First-principles data

Crystal; Space group; System; Theory; Remark; Result; lab value
NiIn2; Fm-3m; -; LAK; -; formation energy -0.12 eV per atom; -
CaCuOS; Pmmm; -; PBEsol; -; volume 16.0 Å³ per atom; -
TaNbO5; P2/m; under biaxial strain of -1.5% in the (100) plane; PBE0@PBE; -; calculated smallest direct gap 5.328 eV; -
Sn2BiTaO6; Pmm2; -; r²SCAN+rVV10; -; formation energy -1.82 eV per atom; -
Sr2ZrFeO6; Fm-3m; -; PBE; doubtful; magnetic moment 0.20 μB per atom; -
HfTiO4; P21212; -; MACE-MPA-0+D3(BJ) (machine-learned potential); -; energy relative to the P4/nbm structure 5.030 meV/atom; -
YAgGe; P-62m; uniaxial [11-20] strain of -1%; PBEsol; -; "energy relative to the unstrained cell 0.790 meV/atom; uniaxial stress, positive in tension -1.301 GPa"; -
double perovskite Ba2ZnMoO6; -; at p = 8 GPa; PBE; -; calculated band gap 2.22 eV; -
MgZn2Te3; P3m1; under biaxial strain of -0.8% in the (11-20) plane; r2SCAN; -; volume 30.0 Å³ per atom; -
rutile TiO2; P42/mnm; +2% uniaxial strain along [001]; GW (G0W0@PBE); doubtful: the step to a band edge, which was taken from another method's bands, may not hold here; calculated band gap 3.00 eV; unstrained TiO2 (rutile, P42/mnm): band gap = 3.0 eV (bulk)
MnCoNi6; P4/mmm; uniaxial [001] strain of -1%; PBEsol; -; "density of states within about 0.2 eV of the Fermi level 1.188 states/eV per atom; spin polarisation near the Fermi level -60.50 %; largest spin moment on one atom 3.225 μB; energy relative to the unstrained cell 0.548 meV/atom; uniaxial stress, positive in tension -1.755 GPa"; -
ZrTiSi2; P21/m; under biaxial strain of +1% in the (100) plane; PBE; -; "lattice constant a 5.156 Å; lattice constant b 3.761 Å; lattice constant c 6.879 Å; density 4.863 g/cm³; mean distance to the nearest neighbour 2.561 Å; shortest distance from Ti to its first shell of neighbours 2.631 Å"; -
Ga4PAs3; P-43m; -; GFN1-xTB (tight binding); -; volume 23.6 Å³ per atom; -
Ba2NbSnO6; P4/mmm; -; MACE-MPA-0 (machine-learned potential); -; bulk modulus 109 GPa; -
L12-ordered CoPd3; -; -; SevenNet-l3i5 (machine-learned potential); -; "shear modulus (Hill average) 68.21 GPa; Young's modulus (Hill average) 182.7 GPa; elastic constant C11 237.6 GPa; elastic constant C12 164.8 GPa; elastic constant C44 103.7 GPa; Poisson's ratio (Hill average) 0.339"; -
Sc2InAlN4; R3m; under biaxial strain of +1% in the (0001) plane; PBEsol; -; strain normal to the (0001) plane -0.454 %; -
chalcopyrite AgInSe2; I-42d; -2% biaxial strain in the (001) plane; PBEsol; -; "energy relative to the unstrained cell 2.955 meV/atom; mean in-plane stress, positive in tension -0.862 GPa"; -
SrPbSnTiO6; I-4; -0.75% biaxial strain in the (100) plane; LDA; -; volume 12.1 Å³ per atom; -
RuMoP; P-62m; -; optB88-vdW; doubtful: it includes the strain energy of another functional's geometry; formation energy -0.16 eV per atom; -
Ta2O5; Cmmm; under biaxial strain of -1.5% in the (010) plane; PBE; -; calculated smallest direct gap 2.901 eV; unstrained Ta2O5 (Amm2): band gap = 4.0 eV (powder, diffuse reflectance)
V2Sb2Ga2O9; Pbam; -; PBE+U; -; "lattice constant a 8.290 Å; lattice constant b 8.324 Å; lattice constant c 6.009 Å"; -
Cs2SnGeBr3Cl3; Pmmm; under biaxial strain of -3% in the (001) plane; PBEsol; -; mean in-plane stress, positive in tension -2.312 GPa; -
Co2AgPd; P2/m; spins ferromagnetic; PBE; -; "density of states within about 0.4 eV of the Fermi level 1.169 states/eV per atom; spin polarisation near the Fermi level -74.65 %; largest spin moment on one atom 1.904 μB"; -
Mg3Cd4SeTe6; Cm; -; PBE+D3; -; volume 33.4 Å³ per atom; -